crystal & space group & case & experiment & functional & remark & result \\
\hline
ordered SrBr$_{0.5}$Cl$_{0.5}$I & Cm, monoclinic & - & - & r²SCAN+rVV10 & - & calculated energy band gap 4.64 eV \\
Pb4GeSn3 & Amm2 & -0.8% biaxial strain in the (010) plane & - & PET-MAD-S 1.6 (machine-learned potential) & without LO-TO splitting & top zone-centre optical mode 202 cm-1 \\
Li$_3$BiSe$_3$S & Cm, monoclinic & - & - & GGA-PBEsol & - & E$_f$ -0.67 eV per atom \\
Ta$_2$AlC MAX phase & - & - & - & HSE03 & - & D(E) averaged from about 0.2 eV below to about 0.2 eV above E$_F$ 0.304 states/eV per atom \\
Ni$_4$ZnCuAl$_2$ & Cmmm, orthorhombic & - & - & r²SCAN & - & lowest Γ-point phonon frequency excluding acoustic modes (imaginary reported as negative) 85.73 cm-1 \\
MgCd2Te3 & Cmc21 & on the lattice of MgHg2Te3 & - & CAM-B3LYP & - & calculated energy band gap 4.56 eV \\
Sr$_2$MnZnO$_2$Se$_2$ & Cm, monoclinic & - & - & HSE & - & E$_f$ -1.97 eV per atom \\
AuSnSb & F-43m, cubic & - & - & HSE & - & E$_f$ 0.01 eV per atom \\
La$_2$AgC & R-3m, rhombohedral & - & - & mBEEF & - & E$_f$ -0.22 eV per atom \\
moissanite-6H (SiC) & - & (10-10) biaxial strain, ε = +0.5% & - & GFN1-xTB (tight binding) & - & E$_{strained}$ − E$_{unstrained}$ 0.790 meV/atom; avg. in-plane stress (+ = tension) 2.237 GPa \\
In$_3$BAsSb$_3$ & Pm, monoclinic & - & - & r²SCAN & - & average distance from the B site to its 4 nearest neighbors 2.402 Å \\
VMoSe$_3$Te & P3m1, trigonal & - & - & rVV10 & - & single-crystal elastic constant C13 15.40 GPa; single-crystal elastic constant C33 49.95 GPa; single-crystal elastic constant C44 11.60 GPa; maximum site-projected spin moment 0.927 μB; VRH Poisson's ratio 0.261 \\
Bi$_7$SbSe$_{12}$ & Pm, monoclinic & - & - & rVV10 & - & modulus of rigidity (Hill average) 11.72 GPa; Hill-averaged Young's modulus 31.24 GPa; highest Gamma-point phonon wavenumber of the calculated cell 187.2 cm-1; mixing enthalpy with respect to Pnma Sb$_2$Se$_3$ and Pnma Bi$_2$Se$_3$ -0.065 meV/atom; VRH Poisson's ratio 0.333 \\
CaYAgSe3 & Cmcm & - & - & PET-MAD-S 1.6+D3(BJ) (machine-learned potential) & - & atomic volume 24.0 Å³ per atom \\
Ca$_2$HfSnO$_6$ & C2/m, monoclinic & in the unit cell of Sr$_2$HfSnO$_6$ & - & r²SCAN & without LO-TO splitting & top zone-centre optical mode 728 cm-1 \\
ordered Mg$_{0.125}$Zn$_{0.875}$S$_{0.75}$Se$_{0.25}$ & P3m1, trigonal & - & - & DD-RSH-CAM & - & calculated energy band gap 3.45 eV \\
CdI2-type SnSe$_2$ & - & uniaxial strain ∥ [1-100]: +2.25% & unstrained SnSe2 (CdI2 type, P-3m1): band gap = 1.03 eV (single crystal, 77 K, indirect, forbidden transitions, phonon energy ignored, optical absorption edge) & HSE06+D3(BJ) & - & calculated energy band gap 1.17 eV \\
CdHg2ZnTe4 & P-4m2 & +2% biaxial strain in the (110) plane & - & Stillinger-Weber (force field) & - & lowest Γ-point phonon frequency excluding acoustic modes (imaginary reported as negative) 35.90 cm-1 \\
TaVIr$_6$Al$_4$ & I4/mmm, tetragonal & uniaxial strain ∥ [001]: +2.4% & - & r²SCAN & - & lowest Γ-point phonon frequency excluding acoustic modes (imaginary reported as negative) 84.82 cm-1 \\
YZn$_2$Ge & P4/mmm, tetragonal & (001) biaxial strain, ε = +0.8% & - & r²SCAN & - & calculated energy band gap 0.00 eV \\
ordered Ta$_{0.5}$Nb$_{0.5}$Ni$_2$Al$_3$ & I4/mmm, tetragonal & - & - & PET-OMat-S (machine-learned potential) & - & single-crystal elastic constant C44 117.6 GPa; VRH Poisson's ratio 0.286; longitudinal wave speed c$_L$ in a polycrystal 6.184 km s⁻¹; polycrystalline transverse sound velocity 3.384 km s⁻¹; Debye temperature (elastic) 470.9 K \\
CaScSe2 & R-3m & - & - & GGA-PBEsol & - & Debye temperature (elastic) 367.2 K \\
YLuCo$_4$Ge$_4$ & Cmmm, orthorhombic & - & - & MS-PBEl & doubtful: it includes the strain energy of another functional's geometry & E$_f$ -0.64 eV per atom \\
MnAg$_2$SnTe$_4$ & I-42m, tetragonal & - & - & MACE-MPA-0 (machine-learned potential) & - & E$_f$ -0.18 eV per atom \\
Cd$_2$AlNO$_2$ & Cmc2$_1$, orthorhombic & - & - & GGA-PBEsol & doubtful & ε$_s$ 11.0 \\
PbSe$_2$ & Pa-3, cubic & +2.4% biaxial strain in (111), no Poisson relaxation & - & r²SCAN & - & E$_{strained}$ − E$_{unstrained}$ 9.235 meV/atom; avg. in-plane stress (+ = tension) 1.862 GPa \\
AgMnO$_2$ & C2/m, monoclinic & (100) biaxial strain, ε = -1% & - & TPSS & not the ground state & net magnetic moment μ 1.00 μB/atom \\
KTlS5 & Cm & - & - & DFT-LDA & without LO-TO splitting & top zone-centre optical mode 464 cm-1 \\
HfV3Ga2C2 & P3m1 & - & - & PET-OMat-S (machine-learned potential) & - & single-crystal elastic constant C44 126.0 GPa; VRH Poisson's ratio 0.218; longitudinal wave speed c$_L$ in a polycrystal 6.071 km s⁻¹; polycrystalline transverse sound velocity 3.647 km s⁻¹; Debye temperature (elastic) 509.1 K \\
AgAl$_3$As$_2$Se$_2$ & P-4m2, tetragonal & - & - & GGA-PBEsol & - & Debye temperature (elastic) 282.4 K \\
Ni$_3$Sn & I4/mmm, tetragonal & - & Ni3Sn (P63/mmc): resistivity = 6.5 μΩ cm (single crystal, 300 K, resistivity with current along c) & GGA-PBEsol & - & phonon-limited basal-plane resistivity at room temperature 9.542 micro-ohm cm; 300 K lattice-scattering resistivity along c 4.777 micro-ohm cm; total EPC strength λ 0.141; mean free path of electrons at room temperature 13.59 nm \\
Mn2FeIn & F-43m & - & - & GGA-PBEsol & not the ground state & atomic volume 13.6 Å³ per atom \\